Computed values

compound	symmetry	case	functional	average volume per atom [Å3/atom]	experiment
trigonal NbSi5C6	P3m1	-	HSE06 hybrid DFT	11	-
cubic NiCo3Si8	Pm-3m	-	HSE06 hybrid DFT	12	-
Cd2ZnSe2Te	Imm2	-	r²SCAN+D4	28	-
high-temperature Ru2Ge3	-	-	DFT (PBEsol)	15	volume = 14.76 Å³/atom (diffraction)
Ti8PbGe3	Imm2	at 2.5 GPa	PET-MAD-S 1.6 (machine-learned potential)	16	-
orthorhombic AlScGe	Cmcm	-	r2SCAN meta-GGA	18	-
BaLuAgSe3	Cmcm	-	r2SCAN meta-GGA	27	-
trigonal ordered Mg0.5Zn0.5Se	P3m1	uniaxially strained by -2% along [0001]	DFT (PBEsol)	24	-
zinc-blende gallium antimonide	F-43m	-1% equibiaxial strain in (001)	M06-SX	28	-
MgCdSTe	P3m1	-	DFT (PBEsol)	29	-
orthorhombic Lu2BaO4	Cmcm	-	DFT (PBEsol)	15	-
CsCl-type ruthenium aluminide	-	-	rSCAN	13	volume = 13.39 Å³/atom (diffraction)